At the HSE06@PBE level, a 2D sheet of Ga<sub>2</sub>SeTe (space group R3m, rhombohedral) (1L nanosheet) shows a calculated minimum direct energy gap of 1.928 eV. When GaTe0.5Se0.5 (alloy, monoclinic, C2/m) is measured, the band gap is 1.8 eV (nanostructure, photoluminescence).
At the r2SCAN meta-GGA level, the (110) surface of Nb2Mo3 (space group I4/mmm) (4.5 Å film) shows a surface energy γ of 2.8 J/m².
At the DFT (PBE) level, FeB-type GeZr(010) surface (7.9 Å slab) shows a N(E) within ~0.2 eV of E<sub>F</sub> of 0.528 states/eV per atom.
According to DFT (PBEsol), Mg<sub>2</sub>S<sub>3</sub>SeZn<sub>2</sub>(11-20) surface (space group P3m1, trigonal) (5.9 Å slab) has a surface energy γ of 0.5 J/m².
At the MS2 level, a 2D sheet of GeHf<sub>2</sub>O<sub>6</sub>Sn (remark: doubtful: it includes the strain energy of another functional's geometry) shows a mixing energy relative to isostructural SnHfO<sub>3</sub> and GeHfO<sub>3</sub> sheets of -0.602 meV atom⁻¹.
According to DFT (PBE), CInNbTi(11-20) surface (space group P-6m2, hexagonal) (6.3 Å slab) has a surface energy γ of 2.1 J/m².
According to PET-OMAD-S (machine-learned potential), pyrite-type O<sub>2</sub>Sn (space group Pa-3, cubic) has a longitudinal sound velocity v<sub>l</sub> (polycrystalline) of 6.711 km s⁻¹, a polycrystalline transverse sound velocity of 3.674 km s⁻¹ and a θ<sub>D</sub> from elastic constants of 546.4 K. In the lab, O2Sn (P42/mnm) shows a longitudinal speed of sound of 7.046 km/s (single crystal, Voigt-Reuss-Hill average of ultrasonic elastic constants) and a Debye temperature of 570 K. In the lab, O2Sn (rutile, P42/mnm) shows a transverse speed of sound of 3.84 km/s.
According to MACE-MPA-0+D3(BJ) (machine-learned potential), CdLa<sub>2</sub>O<sub>6</sub>Sn(001) surface (space group P2<sub>1</sub>/c, monoclinic) (6.0 Å slab) has a surface energy γ of 1.1 J/m².
At the DFT-LDA level, Pt<sub>3</sub>S<sub>3</sub>Se<sub>7</sub>Zr<sub>2</sub> (space group P3m1, trigonal) shows a N(E) within ~0.4 eV of E<sub>F</sub> of 0.166 states/eV per atom.
According to DFT-LDA, a (11-20) film of MoC (about 7 Å thick, with Si for the outermost C) has a N(E) within ~0.2 eV of E<sub>F</sub> of 0.600 states/eV per atom.
According to MACE-MPA-0 (machine-learned potential), the neutral Ni vacancy (V<sub>Ni</sub>) in B<sub>2</sub>CoNi (space group Amm2, orthorhombic) (24-atom host supercell, chemical potentials taken from the elemental phases) has an energy of formation of 1.4 eV.
At the PBE0 level, antifluorite GeMg<sub>2</sub> shows a calculated width of the largest electronic gap close to E<sub>F</sub> of 1.182 eV and a calculated E<sub>gap</sub> (HOMO-LUMO) of 1.182 eV. In experiments on GeMg2 (Fm-3m), the band gap is 0.54 eV (polycrystal).
According to DFT (PBE), a neutral B vacancy in cubic BAs (space group F-43m) (32-atom cell) has a mean outward relaxation of the nearest neighbours around the defect of -0.012 angstrom and a displacement d<sub>max</sub> of the most displaced host atom of 0.012 angstrom.
At the PW91 level, the (11-20) surface of InGa2PAs2 (space group P3m1) (8.1 Å film) shows an ionization potential of 5.1 eV.
According to DFT (PBE), Sc3Al2N5 (space group I4/mmm) has an electron effective mass of 0.22 m_0.
At the DFT (PBEsol) level, a 2D sheet of AsIRh (space group P3m1, trigonal) (3 layers thick) (remark: doubtful) shows an electron work function of 4.6 eV.